Experimentally, WO2 (P21/c) has a formation enthalpy of -570 kJ/mol, or -1.97 eV/atom (298 K). r2SCAN+D3(BJ) gives tetragonal WO₂ (tungsten dioxide) [I4₁/amd, No. 141] an E_form of -1.89 eV atom⁻¹.
OFR2 gives orthorhombic NiPtRhOs [Pmmm, No. 47] (lattice parameters set to FeRhPtNi values) a total magnetic moment per atom of 0.00 μB per atom.
r²SCAN predicts that triclinic Ga₂CdZn₃N₂O₄ [P1, No. 1] (ε_[100] = -1.5%, uniaxial) has a directionally averaged hole effective mass (harmonic mean) of 0.652 m_0, a strain energy of 1.784 meV/atom and a longitudinal stress in uniaxial tension (+) or compression (−) of -2.919 GPa.
Measurements on C12H10Cl2HgN2O4 (P-1) find a = 3.83, b = 6.563, c = 14.583 Å (single crystal, 298 K, single-crystal X-ray diffraction, on the paper's own axes). r2SCAN+D3(BJ) gives triclinic C₁₂H₁₀Cl₂HgN₂O₄ [P1̄, No. 2] (at 1 gigapascals) a lattice parameter a of 3.692 Å, a cell length b of 6.301 Å, a cell parameter along the c axis of 14.25 Å, a ρ of 2.671 g/cm³, a mean NN distance of 1.266 Å and a minimum first-shell distance around N of 1.327 Å.
PET-OMat-S (machine-learned potential) predicts that tetragonal Al₄NiCoPt₂ [P4mm, No. 99] has a wavenumber of the lowest-lying optical phonon at the Brillouin zone centre (negative if imaginary) of 46.66 cm-1.
In the lab, SiO2 (C2/c) shows a volume of 11.38 Å³/atom (diffraction). MACE-MPA-0 (machine-learned potential) gives coesite (silica) a volume of 11.9 A^3/atom.
MS-PBEl predicts that rhombohedral GaRu₂Mn [R3̄m, No. 166] has a total magnetic moment per atom of 0.00 μB per atom.
As measured, PbO (Pbcm) has a = 5.876, b = 5.476, c = 4.743 Å (diffraction, on the paper's own axes). As measured, unstrained PbO (yellow, orthorhombic (massicot), Pbcm) has a density of 9.63 g/cm³ (303 K). r2SCAN+rVV10 predicts that massicot (lead(II) oxide) (ε_[010] = -1%, uniaxial) has a lattice parameter a of 5.927 Å, a cell length b of 5.447 Å, a cell parameter along the c axis of 4.735 Å, a ρ of 9.699 g/cm³, a mean NN distance of 2.233 Å and a minimum first-shell distance around O of 2.233 Å.